## NiCoFe [Imm2, no. 44]
EAM (force field) results
remark: without LO-TO splitting
highest phonon wavenumber at q = 0 (without LO–TO splitting): 265 1/cm

## magnesium metasilicate [C2/m, no. 12]
SevenNet-0 (machine-learned potential) results
remark: without LO-TO splitting
highest phonon wavenumber at q = 0 (without LO–TO splitting): 1007 1/cm
observed: MgSiO3 (R-3): highest zone-centre phonon = 802 cm⁻¹ (powder, 293 K, Raman spectroscopy)

## Al2Ga2InAs5 [Imm2, no. 44]
PET-OMAD-S (machine-learned potential) results
remark: without LO-TO splitting
highest phonon wavenumber at q = 0 (without LO–TO splitting): 369 1/cm

## Hg4S2SeTe [Cm, no. 8]
MACE-MPA-0 (machine-learned potential) results
remark: without LO-TO splitting
highest phonon wavenumber at q = 0 (without LO–TO splitting): 224 1/cm

## NiCuSe2S2 [P2/m]
DFT-PBEsol results
remark: without LO-TO splitting
highest phonon wavenumber at q = 0 (without LO–TO splitting): 399 1/cm

## In2CS [R3m, no. 160]
DFT-PBE results
remark: without LO-TO splitting
highest phonon wavenumber at q = 0 (without LO–TO splitting): 512 1/cm

## Sn5MgO6 [Pmm2, no. 25]
PBE+D3(BJ) results
remark: without LO-TO splitting
highest phonon wavenumber at q = 0 (without LO–TO splitting): 604 1/cm

## InScYN3 [I4mm, no. 107]
DFT-PBE results
remark: without LO-TO splitting
highest phonon wavenumber at q = 0 (without LO–TO splitting): 564 1/cm